Simulation summary

Calculations on chalcopyrite zinc tin arsenide ((001) in-plane biaxial strain of +0.75%) with N12 yield a theoretical VBM–CBM gap of 0.0 eV. In experiments on unstrained ZnSnAs2 (I-42d), the band gap is 0.75 eV. Calculations on Ca3Al3Ge2NbO14 (P321) (fixed Ca3Al3Si2NbO14 cell) with DFT (PBEsol) yield a K_0 of 122 GPa. Calculations on CrNi6Sn (P4/mmm) (uniaxial ε_[001] = +2%, ε_⊥ = 0) with DFT (PBEsol) yield a mean NN distance of 2.486 Å, a shortest Ni–neighbor distance in the first coordination shell of 2.468 Å and a distance from nickel to the furthest atom in its first coordination sphere of 2.654 Å. With DFT (PBEsol), we obtain for BaLaMn2S5 (P4/mmm) a V/N of 21 Å3/atom. With SevenNet-l3i5 (machine-learned potential), we obtain for Y2Ag4In3 (P-3m1) a formation energy of -0.3 eV/atom. Calculations on Ni3In (Pm-3m) (sheared by +3% between the [001] and [110] axes) with DFT (PBEsol) yield a magnetization M of 0.2 μB per atom. With PET-OMAD-S (machine-learned potential), we obtain for Ge3Si2C (P3m1) ((10-10) in-plane biaxial strain of +2%) a ΔE vs. the undeformed cell of 8.513 meV per atom and a half-trace of the in-plane stress tensor (compression negative) of 3.691 GPa. Calculations on RhAuCd2In2 (P4/mmm) with OFR2 yield a DOS within ~0.4 eV of E_F of 0.466 states/eV per atom. Calculations on CsAl5S8 (C2/m) with MACE-MPA-0 (machine-learned potential) yield a formation energy of -1.1 eV/atom. With WC, we obtain for Sc2MnZn (Cmmm) (spiral order, spins rotating in 120° steps) a V/N of 17 Å3/atom. Calculations on GdCoC2 (Cc) with HSE06 hybrid DFT yield a magnetization M of 1.7 μB per atom. Calculations on YCuTe2 (P-3m1) with HSE06 hybrid DFT yield a theoretical VBM–CBM gap of 0.7 eV. In the lab, it shows a band gap of 0.6 eV (low-temperature trigonal, ceramic). With PBEsol+SOC, we obtain for Mg2Sc2Au (I4/mmm) a theoretical VBM–CBM gap of 0.0 eV. With HSE06 hybrid DFT, we obtain for TiAl2 (P6422) a theoretical VBM–CBM gap of 0.0 eV. With DFT (PBEsol), we obtain for Ni5TlAs (P4/mmm) (fixed Ni5AlAs cell) a DOS within ~0.2 eV of E_F of 0.217 states/eV per atom. With HSE12, we obtain for MgCdHg2Te4 (P3m1) a V/N of 35 Å3/atom.